Computed values

CuCrGeS4 (space group C2/m) | DFT (LDA) | maximum site-projected spin moment 2.941 μB
IrCoPbO6 (space group P312), neutral O interstitial, 27-atom cell | HISS | maximum site-projected spin moment 1.286 μB
Ca2Al2O5 (space group Ima2), Re substituting for Al (4-fold site), 1 in 8 | hybrid DFT (HSE06) (remark: doubtful: two programs disagree under PBEsol) | maximum site-projected spin moment 0.942 μB
MnBiVO5 (space group P1) | DFT (r2SCAN) | maximum site-projected spin moment 4.240 μB
DyVO4 (space group I41/amd) | hybrid DFT (HSE06) | maximum site-projected spin moment 4.912 μB; vs experiment: ordered moment 9 μB (for Dy, 1.85 K)
GdTaO4 (space group P2/c) | PBEsol+U | maximum site-projected spin moment 6.848 μB
LiLa2FeO6 (space group R-3) | MS0 (remark: not the ground state) | maximum site-projected spin moment 2.371 μB
Na6CrFeSi2C2O14 (space group Pm) | BEEF-vdW (remark: not the ground state) | maximum site-projected spin moment 4.015 μB
CaCrF6 (space group R-3) | DFT (r2SCAN) | maximum site-projected spin moment 1.724 μB
orthorhombic BaTiO3, substitutional Cd impurity at the Ti site (CdTi), 25% Cd-doped | SCAN+rVV10 | maximum site-projected spin moment 0.188 μB
CrTi2Te4 (space group C2/m) | hybrid DFT (HSE06) (remark: doubtful) | maximum site-projected spin moment 3.523 μB
Y5Ru2O12 (space group C2/m) | HISS (remark: doubtful: differences from other cells or methods may come from unequal k-meshes, smearings or other settings) | maximum site-projected spin moment 1.463 μB
NpSeO5 (space group P21/m) | r²SCAN+D3(BJ) | maximum site-projected spin moment 0.776 μB
Mn2GeSe4 (space group I-42m), (101) surface, 15.2 Å film | MGGAC (remark: not the ground state) | maximum site-projected spin moment 4.508 μB
Rb2RhF6 (space group P-3m1) | DFT (r2SCAN) | maximum site-projected spin moment 0.651 μB
α-PbO (space group P4/nmm), Ir substituting for Pb, 1 in 16 | rVV10 (remark: doubtful: differences from other cells or methods may come from unequal k-meshes, smearings or other settings) | maximum site-projected spin moment 0.614 μB
Co4B6O13 (space group I-43m) | r²SCAN+rVV10 (remark: not the ground state) | maximum site-projected spin moment 2.556 μB
NaLiMnS2 (space group P1) | mBEEF | maximum site-projected spin moment 4.355 μB
TiVO4 (space group P21/m) | MS1 | maximum site-projected spin moment 0.987 μB
wolframite-type NiMoO4 (space group P2/c) | DFT (LDA) (remark: not the ground state) | maximum site-projected spin moment 1.484 μB; vs experiment: NiMoO4 (C2/m): ordered moment 1.45 μB (for Ni, 1.5 K, neutron powder diffraction)
Ga6AlP3As4 (space group Cm), neutral As monovacancy (VAs) (site 1 of 4), supercell of 42 atoms | DD-PBE0 | maximum site-projected spin moment 0.127 μB
SrVO3(010) surface (space group P21/m), t_film = 5.9 Å | DFT-PBEsol | maximum site-projected spin moment 0.814 μB
RbCrSnSe4 (space group Pm) | DFT (r2SCAN) | maximum site-projected spin moment 3.047 μB
MnFe3CoPd2Ni (space group C2/m) | hybrid DFT (HSE06) | maximum site-projected spin moment 4.038 μB
K2NiPbN6O12 (space group Fm-3) | DFT (r2SCAN) | maximum site-projected spin moment 1.516 μB
FrCrSe2, film, in (11-20) orientation,, thickness t ≈ 8 Å (ordered-cell indices), Cs substitution at the outermost Fr sites | HISS | maximum site-projected spin moment 3.287 μB
CsNaPH (space group P3m1), substitutional Ca impurity at the Na site (CaNa), substitution level 1/9 | r²SCAN+D3(BJ) (remark: doubtful: the result may have an error that comes from the set-up or the analysis) | maximum site-projected spin moment 0.111 μB
ordered MoS0.5Te1.5 (space group P-6m2), neutral S antisite on the Mo site (SMo) (site 2 of 3), supercell of 36 atoms | vdW-DF2 | maximum site-projected spin moment 0.003 μB
Fe2Pd8Ag (space group C2/m), (100) surface, 13.2 Å film | DFT-PBEsol (remark: doubtful: the result may have an error that comes from the set-up or the analysis) | maximum site-projected spin moment 3.405 μB
TiCl3 (space group C2/c), nanosheet, 2L | HSE12s | maximum site-projected spin moment 0.885 μB
In2HfO5, film, in (001) orientation,, thickness t ≈ 11 Å (ordered-cell indices), V substitution at the outermost In sites | PBEsol+SOC | maximum site-projected spin moment 1.750 μB | maximum absolute m_orb over all atomic sites 0.067 μB
OsCl4 (space group Cmmm), substitutional Sb impurity at the Os site (SbOs), substitution level 1/6 | rVV10 | maximum site-projected spin moment 1.240 μB